Simulation summary

At the r2SCAN+rVV10 level, (Zn, Hf)-codoped w-AlN with Zn on 8.33% and Hf on 8.33% of cation sites (stress-free, one quasi-random Al40Zn4Hf4N48 cell) (remark: not checked against measurements) shows a lattice constant a of 3.162 Å and a lattice constant c of 5.007 Å.

According to DFT (PBEsol), hexagonal ZrNiGa in P-62m (remark: the lattice has imaginary phonons at 295 K in one or more functionals) has a lattice constant a of 6.7996 Å and a lattice constant c of 3.4281 Å.

According to DFT (r2SCAN), hexagonal Mg3Au in P63cm has a lattice constant a of 8.058 Å and a lattice constant c of 8.482 Å. Experimentally, it has a = 8.072, c = 8.488 Å.

At the DFT-LDA level, layered hexagonal (held flat) GaN with B on 8.33% of the cation sites (clamped to the wurtzite phase's (0001) plane at 0% biaxial strain, one quasi-random Ga44B4N48 cell) (remark: not checked against measurements) shows a lattice constant a of 3.101 Å and a lattice constant c of 5.147 Å.

According to DFT (PBEsol), B-doped layered hexagonal Al0.75Sc0.25N (8.33% of cation sites, layers held flat) (clamped to the wurtzite phase's (0001) plane at 0% biaxial strain, one quasi-random Al32Sc12B4N48 cell) (remark: not checked against measurements) has a lattice constant a of 3.211 Å and a lattice constant c of 4.530 Å.

According to DFT (PBEsol), layered hexagonal (held flat) GaN (clamped to the wurtzite phase's (0001) plane at +3% biaxial strain) (remark: not checked against measurements) has a lattice constant a of 3.278 Å and a lattice constant c of 4.796 Å.

At the DFT (PBEsol) level, Mg-doped layered hexagonal ZnO (58.3% of cation sites, layers held flat) (stress-free, one quasi-random Mg28Zn20O48 cell) (remark: not checked against measurements) shows a lattice constant a of 3.468 Å and a lattice constant c of 4.284 Å.

At the r2SCAN+rVV10 level, rock salt Al0.75Sc0.25N with Gd on 16.7% of the cation sites (stress-free, one quasi-random Al28Sc12Gd8N48 cell) (remark: not checked against measurements) shows a lattice constant a of 4.372 Å.

At the DFT (PBEsol) level, rock salt Al0.75Sc0.25N with P on 8.33% of the anion sites (stress-free, one quasi-random Al36Sc12P4N44 cell) (remark: not checked against measurements) shows a lattice constant a of 4.289 Å.

According to DFT (PBEsol), rutile TiO2 with 2 Al for Ti and 1 O vacancy in 8 formula units (lowest arrangement found, (101) film strained 50% of the way to the lattice of IrO2, space group P1, the ideal rutile cell's axes) (remark: not checked against measurements) has a lattice constant a of 4.573 Å, a lattice constant b of 4.511 Å, a lattice constant c of 2.951 Å, a volume per formula unit of 30.42 Å³ and a largest deviation of a cell angle from 90° of 1.9 degrees.

At the DFT-LDA level, layered hexagonal (held flat) GaN with Mg on 8.33% of the cation sites and Nb on 4.17% of the cation sites (stress-free, one quasi-random Ga42Mg4Nb2N48 cell) (remark: not checked against measurements) shows a lattice constant a of 3.311 Å and a lattice constant c of 4.630 Å.

At the hybrid DFT (HSE06) level, (Zn, Ti)-codoped w-Al0.67Sc0.33N with Zn on 2.08% and Ti on 2.08% of cation sites (stress-free, one quasi-random Al30Sc16TiZnN48 cell) (remark: not checked against measurements) shows a lattice constant a of 3.272 Å and a lattice constant c of 4.991 Å.

At the r2SCAN+rVV10 level, (Mg, Hf)-codoped w-AlN with Mg on 12.5% and Hf on 12.5% of cation sites (stress-free, one quasi-random Al36Mg6Hf6N48 cell) (remark: not checked against measurements) shows a lattice constant a of 3.209 Å and a lattice constant c of 4.998 Å.

At the DFT (r2SCAN) level, (Zn, Ta)-codoped w-AlN with Zn on 4.17% and Ta on 2.08% of cation sites (stress-free, one quasi-random Al45Zn2TaN48 cell) (remark: not checked against measurements) shows a lattice constant a of 3.122 Å and a lattice constant c of 4.997 Å.

According to r2SCAN+rVV10, perovskite SrHfO3 with 2 Ga for Hf and 1 O vacancy in 8 formula units (lowest arrangement found, stress-free, space group Amm2, pseudocubic axes a ≤ b ≤ c) (remark: not checked against measurements) has a lattice constant a of 4.025 Å, a lattice constant b of 4.025 Å, a lattice constant c of 4.036 Å, a volume per formula unit of 65.40 Å³, a mean bond angle at the anions that join octahedra of 160.5 degrees and a largest deviation of a cell angle from 90° of 0.1 degrees.

At the DFT (r2SCAN) level, cubic LiIrAl2 in Fm-3m shows a lattice constant a of 6.003 Å. When LiIrAl2 (Fm-3m) is measured, a = 6.006 Å (diffraction).